DFT results

| Crystal | Symmetry | System | Functional | Remark | top zone-centre optical mode [1/cm] | experimental value |
|---|---|---|---|---|---|---|
| HfZrS4 | - | sheet | PBE | without LO-TO splitting | 325 | - |
| CdS | P63/mmc | at 3 GPa | PBE | without LO-TO splitting | 268 | CdS (F-43m): highest zone-centre phonon = 246 cm⁻¹ (film, 4.1 nm, 100 K, in situ resonant Raman) |
| scheelite SrWO4 | I41/a | - | r2SCAN | without LO-TO splitting | 933 | highest zone-centre phonon = 921 cm⁻¹ (room-temperature Raman scattering) |
| Ga3PAs2 | Cm | - | PBE | without LO-TO splitting | 339 | - |